{"compound": "α-bismuth sesquioxide", "method": "r²SCAN", "lattice parameter a [Å]": 5.868, "b lattice parameter [Å]": 8.224, "length of lattice vector c [Å]": 7.515, "calculated density [g/cm3]": 9.266, "mean nearest-neighbour (NN) spacing [Å]": 2.151, "angle β between the conventional lattice vectors a and c [°]": 112.9, "experiment": "a = 5.849, b = 8.166, c = 7.51 Å (monoclinic alpha, P21/c setting, on the paper's own axes), density = 9.37 g/cm³ (bismite)"}
{"compound": "hexagonal HfSiC2", "space_group": "P6_3mc", "system": "pressure: 7.5 GPa", "method": "r²SCAN", "lattice parameter a [Å]": 3.315, "length of lattice vector c [Å]": 10.59, "calculated density [g/cm3]": 7.598, "mean nearest-neighbour (NN) spacing [Å]": 1.923, "shortest Hf nearest-neighbour distance [Å]": 2.055, "longest Hf bond length in the first coordination shell [Å]": 2.205}
{"compound": "orthorhombic Pb2Sb2O4BrCl", "space_group": "Amm2", "system": "[001] axis strained uniaxially by -0.8%", "method": "r²SCAN", "lattice parameter a [Å]": 5.488, "b lattice parameter [Å]": 5.677, "length of lattice vector c [Å]": 12.52, "calculated density [g/cm3]": 7.130, "mean nearest-neighbour (NN) spacing [Å]": 2.406, "shortest Cl nearest-neighbour distance [Å]": 3.160}
{"compound": "cubic AlCu2Ti", "space_group": "Fm-3m", "method": "r²SCAN", "lattice parameter a [Å]": 5.980, "calculated density [g/cm3]": 6.271, "mean nearest-neighbour (NN) spacing [Å]": 2.590, "shortest Ti nearest-neighbour distance [Å]": 2.590, "longest Ti bond length in the first coordination shell [Å]": 2.590, "experiment": "a = 6.024 Å (diffraction)"}
{"compound": "monoclinic CaBaF2", "space_group": "C2/m", "method": "r²SCAN", "lattice parameter a [Å]": 7.608, "b lattice parameter [Å]": 4.396, "length of lattice vector c [Å]": 6.783, "calculated density [g/cm3]": 3.399, "mean nearest-neighbour (NN) spacing [Å]": 2.358, "mean bond length at the Ca site for 2-fold coordination [Å]": 2.246}
{"compound": "rhombohedral Mg2Cd3STe4", "space_group": "R3m", "method": "HSE06", "lattice parameter a [Å]": 4.519, "length of lattice vector c [Å]": 55.15, "calculated density [g/cm3]": 4.742, "mean nearest-neighbour (NN) spacing [Å]": 2.712}
{"compound": "2H-stannic sulfide", "system": "pressure: 4.5 GPa", "method": "r²SCAN+D3(BJ)", "lattice parameter a [Å]": 3.607, "length of lattice vector c [Å]": 5.511, "calculated density [g/cm3]": 4.888, "mean nearest-neighbour (NN) spacing [Å]": 2.543, "shortest Sn nearest-neighbour distance [Å]": 2.543, "longest Sn bond length in the first coordination shell [Å]": 2.543, "experiment": "SnS2 (P-3m1) at ambient pressure: density = 4.5 g/cm³ (288 to 298 K); SnS2 (trigonal, P-3m1) at ambient pressure: a = 3.64, c = 5.87 Å"}
{"compound": "hexagonal InZr4MgC2", "space_group": "P-6m2", "method": "r²SCAN", "lattice parameter a [Å]": 3.345, "length of lattice vector c [Å]": 15.51, "calculated density [g/cm3]": 5.834, "mean nearest-neighbour (NN) spacing [Å]": 2.538}
{"compound": "SrCaMgS3", "space_group": "C2/c", "method": "PBEsol", "lattice parameter a [Å]": 6.921, "b lattice parameter [Å]": 11.87, "length of lattice vector c [Å]": 6.911, "calculated density [g/cm3]": 3.096, "mean nearest-neighbour (NN) spacing [Å]": 2.710, "angle β between the conventional lattice vectors a and c [°]": 110.4}
{"compound": "rhombohedral Ga5N2P2As", "space_group": "R3m", "method": "r²SCAN", "lattice parameter a [Å]": 3.625, "length of lattice vector c [Å]": 44.84, "calculated density [g/cm3]": 5.013, "mean nearest-neighbour (NN) spacing [Å]": 2.135}
{"compound": "monoclinic Al2GaBN4", "space_group": "Pm", "method": "r²SCAN", "lattice parameter a [Å]": 4.243, "b lattice parameter [Å]": 2.981, "length of lattice vector c [Å]": 5.968, "calculated density [g/cm3]": 4.191, "mean nearest-neighbour (NN) spacing [Å]": 1.743, "angle β between the conventional lattice vectors a and c [°]": 90.03}
{"compound": "chalcopyrite silver thioaluminate", "system": "pressure: 1 GPa", "method": "r²SCAN", "lattice parameter a [Å]": 5.708, "length of lattice vector c [Å]": 10.28, "calculated density [g/cm3]": 3.945, "mean nearest-neighbour (NN) spacing [Å]": 2.326, "shortest Al nearest-neighbour distance [Å]": 2.251, "longest Al bond length in the first coordination shell [Å]": 2.251, "experiment": "AgAlS2 (chalcopyrite, I-42d) at ambient pressure: a = 5.7, c = 10.26 Å (298 K), density = 3.94 g/cm³"}
{"compound": "rhombohedral Mo2N (dimolybdenum nitride)", "space_group": "R-3m", "method": "r²SCAN", "lattice parameter a [Å]": 2.880, "length of lattice vector c [Å]": 14.97, "calculated density [g/cm3]": 9.534, "mean nearest-neighbour (NN) spacing [Å]": 2.145, "experiment": "Mo2N (cubic, Fm-3m): density = 9.46 g/cm³ (298 K)"}
{"compound": "SnPbSi2Te6", "space_group": "P312", "method": "r²SCAN+rVV10", "lattice parameter a [Å]": 7.179, "length of lattice vector c [Å]": 7.332, "calculated density [g/cm3]": 5.823, "mean nearest-neighbour (NN) spacing [Å]": 2.598}
{"compound": "tetragonal Ti2Nb2GeSi", "space_group": "P4mm", "method": "r²SCAN", "lattice parameter a [Å]": 3.626, "length of lattice vector c [Å]": 7.312, "calculated density [g/cm3]": 6.602, "mean nearest-neighbour (NN) spacing [Å]": 2.624}
{"compound": "monoclinic Al2Ga3N4P", "space_group": "Cm", "system": "(010)-plane biaxial strain: +2%", "method": "r²SCAN", "lattice parameter a [Å]": 11.08, "b lattice parameter [Å]": 3.255, "length of lattice vector c [Å]": 8.207, "calculated density [g/cm3]": 4.552, "mean nearest-neighbour (NN) spacing [Å]": 1.987, "shortest P nearest-neighbour distance [Å]": 2.251}
{"compound": "orthorhombic Sn2CdPbSe4", "space_group": "Pmmm", "method": "r²SCAN", "lattice parameter a [Å]": 4.197, "b lattice parameter [Å]": 6.023, "length of lattice vector c [Å]": 8.452, "calculated density [g/cm3]": 6.785, "mean nearest-neighbour (NN) spacing [Å]": 2.928}
{"compound": "cubic GaNiTa", "space_group": "F-43m", "method": "HSE06", "lattice parameter a [Å]": 5.696, "calculated density [g/cm3]": 11.12, "mean nearest-neighbour (NN) spacing [Å]": 2.466, "mean bond length at the Ta site for 4-fold coordination [Å]": 2.466}
{"compound": "orthorhombic AlGaN2", "space_group": "Pmc2_1", "system": "(001)-plane biaxial strain: -2%", "method": "r²SCAN", "lattice parameter a [Å]": 3.084, "b lattice parameter [Å]": 5.333, "length of lattice vector c [Å]": 5.145, "calculated density [g/cm3]": 4.894, "mean nearest-neighbour (NN) spacing [Å]": 1.879, "shortest N nearest-neighbour distance [Å]": 1.863}
{"compound": "orthorhombic Ru2YGeSi", "space_group": "Fmm2", "method": "r²SCAN", "lattice parameter a [Å]": 5.937, "b lattice parameter [Å]": 5.938, "length of lattice vector c [Å]": 9.677, "calculated density [g/cm3]": 7.627, "mean nearest-neighbour (NN) spacing [Å]": 2.530, "mean bond length at the Y site for 18-fold coordination [Å]": 3.256}
{"compound": "Cu2Sc2STe3", "space_group": "C2", "system": "+1.5% biaxial strain in the (100) plane", "method": "r²SCAN", "lattice parameter a [Å]": 13.64, "b lattice parameter [Å]": 4.493, "length of lattice vector c [Å]": 6.531, "calculated density [g/cm3]": 5.508, "mean nearest-neighbour (NN) spacing [Å]": 2.464, "shortest S nearest-neighbour distance [Å]": 2.262}
{"compound": "alpha-stannous selenide", "space_group": "Pnma", "system": "[100] axis strained uniaxially by -1.6%", "method": "r²SCAN+rVV10", "lattice parameter a [Å]": 11.39, "b lattice parameter [Å]": 4.122, "length of lattice vector c [Å]": 4.615, "calculated density [g/cm3]": 6.059, "mean nearest-neighbour (NN) spacing [Å]": 2.752, "shortest Se nearest-neighbour distance [Å]": 2.752, "experiment": "SnSe (orthorhombic Pnma layered): a = 11.518, b = 4.162, c = 4.444 Å (295 K, Pnma setting, X-ray diffraction, on the paper's own axes); unstrained SnSe (orthorhombic, Pnma): density = 6.18 g/cm³"}
{"compound": "tetragonal GaAgCuBO4", "space_group": "I-4", "method": "r²SCAN", "lattice parameter a [Å]": 4.769, "length of lattice vector c [Å]": 7.319, "calculated density [g/cm3]": 6.305, "mean nearest-neighbour (NN) spacing [Å]": 1.723}
{"compound": "Ca6InGaO2", "space_group": "Fm-3m", "system": "at 1 GPa", "method": "r²SCAN", "lattice parameter a [Å]": 9.575, "calculated density [g/cm3]": 3.458, "mean nearest-neighbour (NN) spacing [Å]": 2.592, "shortest Ca nearest-neighbour distance [Å]": 2.394, "longest Ca bond length in the first coordination shell [Å]": 2.394, "change in cell volume [%]": -1.732}